First-principles data

When Mg6Cd2Zn4Te3S9 (space group Pm) is calculated with DFT-PBEsol, the mean atomic volume is 24 Å3/atom. We ran DFT-PBEsol on Co2SbO6 (space group P-31m) and found that its electronic DOS in a window of about ±0.2 eV centered on the Fermi energy is 0.578 states/eV per atom, its near-E_F spin polarization is -68.54 % and its max. atomic spin moment m_s is 0.343 μB. We ran DFT-HSE06 on triiron silicide (Fe3Si) (space group Fm-3m) and found that its electronic DOS in a window of about ±0.2 eV centered on the Fermi energy is 0.654 states/eV per atom, its near-E_F spin polarization is -65.52 % and its max. atomic spin moment m_s is 2.937 μB. Measurements on it find an ordered moment of 2.3 μB (D03, for Fe, B site, approximate, neutron diffraction). When C4H10Cl2N6O4Zn (space group P21/c) (at 4 GPa) is calculated with MACE-MPA-0 (machine-learned potential), the mean atomic volume is 10 Å3/atom. In the lab, C4H10Cl2N6O4Zn (P21/c) at ambient pressure shows a volume of 10.23 Å³/atom (diffraction).